First-principles data

| Compound | Symmetry | Case | experiment | Functional | Remark | Result |
|---|---|---|---|---|---|---|
| anti-K2NiF4-type Br₂K₄O | - | Se_Br, 1 in every 10 substituted | - | hybrid DFT (HSE06) | - | computed largest gap near EF 2.132 eV; computed energy separation between the highest filled and lowest empty states 0.000 eV; net spin magnetic moment per cell 1 Bohr magnetons; largest single-site spin moment (m_max) 0.237 Bohr magnetons |
| In6TeO12 | R-3 | S substituting for O (2-fold site), 8.33% S | - | DFT (r2SCAN) | - | computed largest gap near EF 1.242 eV; computed energy separation between the highest filled and lowest empty states 1.242 eV |
| rhombohedral Cd₅Hg₃S₄Se₄ | R3m | Hgᵢ⁰, 48-atom supercell | - | B3LYP | - | computed largest gap near EF 0.946 eV; computed energy separation between the highest filled and lowest empty states 0.946 eV |
| orthorhombic cadmium mercury sulfide (CdHgS₂) | Pna2₁ | - | - | SCAN+rVV10 | - | computed largest gap near EF 0.557 eV; computed energy separation between the highest filled and lowest empty states 0.557 eV |
| trigonal francium potassium silver telluride (FrKAg₂Te₂) | P3̄m1 | Bi_Te, 1 in every 8 substituted | - | SCAN | doubtful: the moment doesn't fit the electron count, so bands are partly filled on this k-mesh | computed largest gap near EF 0.245 eV; computed energy separation between the highest filled and lowest empty states 0.000 eV |
| orthorhombic Ag₅S₄Sb | Cmc2₁ | P_Sb, 1 in every 4 substituted | undoped Ag5S4Sb (stephanite, Cmc21): band gap = 1.62 eV (powder, diffuse reflectance spectroscopy) | hybrid DFT (HSE06) | - | computed largest gap near EF 1.608 eV; computed energy separation between the highest filled and lowest empty states 1.608 eV |
| S₃Sn₂Te | - | V_Te⁰ in a sheet, 36-atom supercell | - | hybrid DFT (HSE06) | - | computed largest gap near EF 1.098 eV; computed energy separation between the highest filled and lowest empty states 0.000 eV |
| SSe₇Sn₄ | - | Sb_Se (site 7 of 7) in a sheet, 1 in every 21 substituted | - | SCAN+rVV10 | - | computed largest gap near EF 0.387 eV; computed energy separation between the highest filled and lowest empty states 0.000 eV |
| monoclinic rubidium potassium thallium iodide (Rb₂KTlI₄) | P2/m | V_Tl⁰, 32-atom supercell | - | DFT (LDA) | - | computed largest gap near EF 3.328 eV; computed energy separation between the highest filled and lowest empty states 0.000 eV |
| rhombohedral AsNa₃Se₃ | R3c | Si_As, 1 in every 4 substituted | - | PBE0 | - | computed largest gap near EF 2.319 eV; computed energy separation between the highest filled and lowest empty states 2.319 eV; net spin magnetic moment per cell 1 Bohr magnetons; largest single-site spin moment (m_max) 0.201 Bohr magnetons |
| tetragonal silver indium selenide | - | vanadium dopant on an In site, 1 in every 8 substituted | undoped AgInSe2 (chalcopyrite, I-42d): band gap = 1.23 eV (200 K, optical absorption) | hybrid DFT (HSE06) | - | computed largest gap near EF 1.269 eV; computed energy separation between the highest filled and lowest empty states 1.269 eV; net spin magnetic moment per cell 2 Bohr magnetons; largest single-site spin moment (m_max) 1.913 Bohr magnetons |
| trigonal potassium cadmium bismuth chloride (KCdBiCl₆) | P312 | V_Cl⁰, 27-atom supercell | - | r2SCAN+D3(BJ) | - | computed largest gap near EF 2.142 eV; computed energy separation between the highest filled and lowest empty states 1.342 eV |
| orthorhombic silver(III) oxide | Fdd2 | - | - | PBEsol+D3(BJ) | doubtful: it relaxed to a cell whose proportions differ from the given one's by over 8% | computed largest gap near EF 0.266 eV; computed energy separation between the highest filled and lowest empty states 0.266 eV |
| molybdenum trioxide-II | - | - | MoO3 (α, orthorhombic): band gap = 3.0 eV (bulk, approximate value) | DD-r2SCANH | - | computed largest gap near EF 3.612 eV; computed energy separation between the highest filled and lowest empty states 3.612 eV |
| trigonal CaCl₂H₁₂O₆ | P321 | V_O⁰ (4-fold site), 42-atom supercell | - | LC-ωPBE | - | computed largest gap near EF 12.30 eV; computed energy separation between the highest filled and lowest empty states 12.30 eV |
| orthorhombic gallium aluminum nitride (Ga₄AlN₅) | Imm2 | B_Ga (site 2 of 2), B doping level: 25% | Al0.2Ga0.8N (alloy, wurtzite, P63mc): band gap = 3.88 eV (film, 295 K, optical transmission) | DFT-PBEsol | - | computed largest gap near EF 2.642 eV; computed energy separation between the highest filled and lowest empty states 2.642 eV |